Simulation summary

barium palladium antimonide Ba4PdSb2 (space group I-42d) by r2SCAN meta-GGA → bulk modulus 27 GPa
B2 AlRu (space group Pm-3m) by r2SCAN meta-GGA → bulk modulus 223 GPa [expt.: bulk modulus 208 GPa (polycrystal, experimental column of Table 8)]
Cs3Sb2Br9 (space group P-3m1) by r2SCAN+rVV10 → bulk modulus 16 GPa [expt.: bulk modulus 13.1 GPa (trigonal layered halide perovskite, powder, high-pressure synchrotron XRD)]
Ti2B2C (space group Cmcm) by r2SCAN meta-GGA → bulk modulus 266 GPa
potassium lead vanadium oxide KPb4V3O12 (space group P63) by r2SCAN+U → bulk modulus 42 GPa
In4ON3 (space group P-43m) by r2SCAN+rVV10 → bulk modulus 130 GPa
calcium yttrium telluride CaYTe2 (space group P4/nmm) by r2SCAN meta-GGA → bulk modulus 52 GPa
NiFeF4 (space group Cmmm) by r2SCAN+U → bulk modulus 119 GPa
half-Heusler BiCoHf by r2SCAN meta-GGA → bulk modulus 136 GPa
Nb2O3F3 (space group I213) by DFT (PBEsol) → bulk modulus 118 GPa
CsNi2Ge2 (space group I4/mmm) by r2SCAN meta-GGA → bulk modulus 33 GPa
FeKCs2F6 double perovskite by r2SCAN meta-GGA → bulk modulus 40 GPa